DFT results

tetragonal CGeSn₂ [P4̄m2] was studied in SevenNet-l3i5 (machine-learned potential), where its volume equals 22 Å³/atom.

Within MACE-MPA-0 (machine-learned potential), rhombohedral Al₂Bi₂Ga₃P₃ [R3m] is found to have a volume of 25 Å³/atom.

Within vdW-DF-C09, ZrNb7N8 [Pmmm] is found to have a volume of 11 Å³/atom.

Within MACE-MPA-0 (machine-learned potential), CoPdSi4 [I41/amd] is found to have a volume of 14 Å³/atom.

Within PBE, rhombohedral ordered Ga₀.₅Al₀.₅P [R3m] (R3m ordering, 50% unlike pairs) is found to have a volume of 21 Å³/atom.

monoclinic B₄Fe₃Ni [Pm] was studied in PBE, where its volume equals 8 Å³/atom.

rhombohedral Ca₄O₆Pd [R3̄c] (biaxial ε_∥ = -3.6%, (0001) plane) was studied in r²SCAN, where its volume equals 12 Å³/atom.

Within PBE, lonsdaleite Ge is found to have a volume of 24 Å³/atom. As measured, Ge (Fd-3m) has a volume of 22.64 Å³/atom (298 K, diffraction).

Within PET-OMAD-S (machine-learned potential), orthorhombic Cs₂CuNbSe₄ [Fddd] is found to have a volume of 32 Å³/atom. Experiment gives it a volume of 33.39 Å³/atom (293 K, diffraction).

orthorhombic AlAsPSb [Pmm2] (1 GPa) was studied in PBE, where its volume equals 26 Å³/atom.

Within MACE-MPA-0+D3(BJ) (machine-learned potential), trigonal ordered AlP₀.₅As₀.₅ [P3m1] (biaxial ε_∥ = +1.5%, (0001) plane) is found to have a volume of 22 Å³/atom.

tetragonal CdP₂ [I4₁22] was studied in PBEsol, where its volume equals 22 Å³/atom. When CdP2 (Pna21) is measured, the volume is 23.07 Å³/atom (diffraction).